Calculated properties

* BaSbO3 (R3): DFT-HSE06 ρ 5.956 g/cc, ⟨dNN⟩ 2.137 Å, length of lattice vector a 5.917 Å, c 16.94 Å, mean distance between the antimony site and the 6 closest atoms 2.170 Å
* FrPtClF5 (Cm): DFT-PBEsol ρ 5.385 g/cc, ⟨dNN⟩ 2.108 Å, length of lattice vector a 9.557 Å, c 6.700 Å, β (conventional cell) 121.7 degrees, average nearest-neighbor distance for fluorine atoms 1.915 Å
* A15 V3Sb: DFT-r2SCAN ρ 7.729 g/cc, ⟨dNN⟩ 2.525 Å, length of lattice vector a 4.905 Å, mean distance between the antimony site and the 12 closest atoms 2.742 Å [measured: a = 4.92 Å (powder)]
* ordered HfTe0.25Se0.75 (I4mm): r2SCAN+D3(BJ) ρ 10.61 g/cc, ⟨dNN⟩ 2.743 Å, length of lattice vector a 5.039 Å, c 13.29 Å, average distance d_avg from Te to the 5 nearest atoms 2.989 Å, average distance d_avg from Se to the 5 nearest atoms 2.752 Å
* Bi2Pt (Fm-3m): DFT-r2SCAN ρ 12.85 g/cc, ⟨dNN⟩ 2.952 Å, length of lattice vector a 6.817 Å, mean distance between the platinum site and the 8 closest atoms 2.952 Å [measured: Bi2Pt (pyrite, Pa-3): density 13.526 g/cm³ (298 K)]
* CoPt2Fe2 (I4mm): DFT-PBEsol ρ 14.50 g/cc, ⟨dNN⟩ 2.540 Å, length of lattice vector a 2.714 Å, c 17.43 Å, mean distance between the iron site and the 12 closest atoms 2.627 Å
* SrAlInSnO6 (R3): DFT-r2SCAN ρ 5.111 g/cc, ⟨dNN⟩ 2.035 Å, length of lattice vector a 5.312 Å, c 17.71 Å, average distance d_avg from In to the 6 nearest atoms 2.186 Å, average distance d_avg from Al to the 6 nearest atoms 1.956 Å
* HfVCSi (Pmn21): DFT-PBEsol ρ 8.444 g/cc, ⟨dNN⟩ 2.172 Å, length of lattice vector a 2.977 Å, lattice constant b 6.789 Å, c 5.245 Å, mean distance between the vanadium site and the 6 closest atoms 2.304 Å
* Cr7Ge (Pm-3), ε_biax = +0.5% in the (001) plane: DFT-r2SCAN ρ 7.721 g/cc, ⟨dNN⟩ 2.312 Å, minimum distance from Cr to its nearest neighbors 2.228 Å, longest Cr bond length in the first coordination shell 2.788 Å, (001) out-of-plane strain -0.274 %
* ScTaTi2P2 (I4mm): DFT-r2SCAN ρ 6.836 g/cc, ⟨dNN⟩ 2.605 Å, length of lattice vector a 3.639 Å, c 14.07 Å, mean distance between the tantalum site and the 5 closest atoms 2.657 Å
* Ti2MnRu (Fm-3m): DFT-r2SCAN (remark: doubtful) ρ 7.456 g/cc, ⟨dNN⟩ 2.631 Å, length of lattice vector a 6.076 Å, mean distance between the titanium site and the 8 closest atoms 2.631 Å
* ScAuSi (F-43m): DFT-r2SCAN ρ 7.667 g/cc, ⟨dNN⟩ 2.668 Å, length of lattice vector a 6.162 Å, mean distance between the silicon site and the 4 closest atoms 2.668 Å
* Sb2Se3 (antimony triselenide) (P-3m1): r2SCAN+D3(BJ) ρ 5.789 g/cc, ⟨dNN⟩ 2.826 Å, length of lattice vector a 4.018 Å, c 9.854 Å, mean distance between the antimony site and the 6 closest atoms 2.886 Å [measured: Sb2Se3 (Pnma): density 5.848 g/cm³]
* Au2InGaSe4 (I-42m): DFT-r2SCAN ρ 7.118 g/cc, ⟨dNN⟩ 2.510 Å, length of lattice vector a 5.860 Å, c 12.15 Å, mean distance between the gold site and the 4 closest atoms 2.598 Å
* Ti2Pd3 (C2/m): DFT-PBEsol ρ 9.248 g/cc, ⟨dNN⟩ 2.649 Å, length of lattice vector a 8.699 Å, lattice constant b 3.820 Å, c 6.117 Å, β (conventional cell) 132.8 degrees
* MgZn4S2Se3 (R3m): DFT-HSE06 ρ 4.344 g/cc, ⟨dNN⟩ 2.413 Å, length of lattice vector a 3.988 Å, c 48.87 Å, mean distance between the magnesium site and the 4 closest atoms 2.475 Å
* Cd6SeSTe4 (C2): DFT-HSE06 ρ 6.213 g/cc, ⟨dNN⟩ 2.740 Å, length of lattice vector a 21.67 Å, lattice constant b 4.531 Å, c 7.521 Å, β (conventional cell) 110.3 degrees
* ordered Rb0.5Cs0.5ScSe2 (P-6m2): DFT-r2SCAN ρ 4.565 g/cc, ⟨dNN⟩ 2.930 Å, length of lattice vector a 4.029 Å, c 16.15 Å, mean distance between the selenium site and the 3 closest atoms 2.751 Å
* Zn2InPN4 (I-4): DFT-r2SCAN ρ 5.976 g/cc, ⟨dNN⟩ 1.816 Å, length of lattice vector a 4.553 Å, c 8.916 Å, mean distance between the indium site and the 4 closest atoms 2.124 Å
* ScIn3Se6 (R3): DFT-r2SCAN ρ 5.624 g/cc, ⟨dNN⟩ 2.691 Å, length of lattice vector a 6.896 Å, c 18.57 Å, mean distance between the selenium site and the 4 closest atoms 2.757 Å
* TiN (P-6m2): DFT-r2SCAN ρ 5.230 g/cc, ⟨dNN⟩ 2.151 Å, length of lattice vector a 2.892 Å, c 2.713 Å, minimum Ti–neighbor distance d_min 2.151 Å [measured: TiN (Fm-3m): density 5.43 g/cm³ (theoretical density)]
* Ag2CaSnS4 (I-42m): DFT-r2SCAN ρ 4.077 g/cc, ⟨dNN⟩ 2.487 Å, length of lattice vector a 6.169 Å, c 10.76 Å, mean distance between the calcium site and the 4 closest atoms 2.759 Å
* Ti3ZnC (Pm-3m): DFT-r2SCAN ρ 5.140 g/cc, ⟨dNN⟩ 2.246 Å, length of lattice vector a 4.149 Å, mean distance between the zinc site and the 12 closest atoms 2.933 Å
* ordered Mg2In0.5Ga0.5AsN4 (Pm): DFT-r2SCAN ρ 4.597 g/cc, ⟨dNN⟩ 1.892 Å, length of lattice vector a 5.261 Å, lattice constant b 6.467 Å, c 5.772 Å, β (conventional cell) 90.02 degrees
* PdP2 (C2/c): DFT-r2SCAN ρ 5.524 g/cc, ⟨dNN⟩ 2.258 Å, length of lattice vector a 6.892 Å, lattice constant b 5.865 Å, c 5.886 Å, β (conventional cell) 121.7 degrees [measured: density 5.631 g/cm³ (NiP2 type, calculated from the unit cell)]
* ordered LiMg0.5Zn0.5As (P-4m2): DFT-HSE06 ρ 3.795 g/cc, ⟨dNN⟩ 2.612 Å, length of lattice vector a 4.280 Å, c 6.053 Å, mean distance between the arsenic site and the 8 closest atoms 2.621 Å
* ordered Ba0.75Sr0.25O2 (Imm2): DFT-PBEsol ρ 4.469 g/cc, ⟨dNN⟩ 1.840 Å, length of lattice vector a 5.774 Å, lattice constant b 10.19 Å, average distance d_avg from Sr to the 8 nearest atoms 2.573 Å, average distance d_avg from Ba to the 8 nearest atoms 2.662 Å
* SrSb2HfO6 (R3): DFT-r2SCAN ρ 5.529 g/cc, ⟨dNN⟩ 2.033 Å, length of lattice vector a 6.136 Å, c 16.74 Å, mean distance between the antimony site and the 6 closest atoms 2.615 Å
* NbIr3 (Pm-3m), +3% uniaxial strain along [110]: DFT-r2SCAN ρ 18.45 g/cc, ⟨dNN⟩ 2.751 Å, minimum distance from Ir to its nearest neighbors 2.751 Å, longest Ir bond length in the first coordination shell 2.840 Å, mean transverse normal strain -0.656 % [measured: unstrained NbIr3 (L12, Pm-3m): density 18.8 g/cm³]
* Ga4PN2Sb (P-4m2): DFT-r2SCAN ρ 5.571 g/cc, ⟨dNN⟩ 2.145 Å, length of lattice vector a 3.573 Å, c 10.73 Å, average distance from the Ga site to its first coordination shell 2.128 Å
* Sc8Si3C3 (C2): DFT-r2SCAN ρ 3.299 g/cc, ⟨dNN⟩ 2.330 Å, length of lattice vector a 10.89 Å, lattice constant b 7.653 Å, c 7.735 Å, β (conventional cell) 131.5 degrees
* NbTe4 (niobium tetratelluride) (P4/mcc): DFT-r2SCAN ρ 6.608 g/cc, ⟨dNN⟩ 2.899 Å, length of lattice vector a 6.611 Å, c 6.938 Å, mean distance between the niobium site and the 8 closest atoms 2.899 Å [measured: a = 6.494 Å (powder X-ray diffraction)]